First-principles data

Crystal  Symmetry  Case  Theory  Average volume per atom [Å³ per atom]  lab value
ordered Sn$_{0.5}$Ge$_{2.5}$Pb$_{2}$  I-4m2  -  PBEsol  31.7  -
PbSn$_{4}$Se$_{5}$  I4/mmm  -  PBEsol  26.7  -
Cu$_{2}$C  Pnnm  -  AM05  10.4  -
AgCuAl$_{2}$  R3m  -  PBE  15.6  -
L11 NiCu  R-3m  -2.4% strain applied along the [1-100] axis  PET-MAD-S 1.6 (machine-learned potential)  10.7  -
ordered Mg$_{0.5}$Zn$_{0.5}$O  Pmn2$_{1}$  -  rigid-ion Morse (force field)  11.8  -
PbZnSeTe  R3m  -  rVV10  33.1  -
α-GeTe  -  -2% equibiaxial strain in (0001)  PBEsol  25.4  unstrained GeTe (Fm-3m): volume = 27.27 Å³/atom (diffraction)
B2 NiTi  Pm-3m  -  PBEsol  13.1  NiTi (P21/m): volume = 13.69 Å³/atom (diffraction)
bcc Rb  -  -  PBEsol  86.2  volume = 88.56 Å³/atom (90 K, diffraction)
GeSi5N8  R-3m  -0.75% biaxial strain in the (0001) plane  GFN1-xTB (tight binding)  9.1  -
CuAsO  Pnma  -  LDA  14.0  -
lisitsynite (KBSi$_{2}$O$_{6}$)  -  under an applied pressure of 1.5 GPa  PET-OMAD-S+D3(BJ) (machine-learned potential)  11.7  KBSi2O6 (P212121) at ambient pressure: volume = 12.23 Å³/atom (diffraction)
1T-CrTe$_{2}$  -  -  optB88-vdW  26.9  -
Pb3Zr2O7  I4/mmm  at 3 GPa  revPBE  15.4  -
ordered CdSe$_{0.5}$Te$_{0.5}$  P3m1  -  LAK  33.9  -